Calculated properties

| Crystal | Space group | Method | Average volume per atom [A^3/atom] | experiment |
|---|---|---|---|---|
| NiMn | P2/m, No. 10 | MEAM (force field) | 12 | NiMn (P4/mmm): volume = 11.89 Å³/atom (diffraction) |
| Rb6Li2Ag4Bi3Sb | Cm, No. 8 | HSE | 37 | - |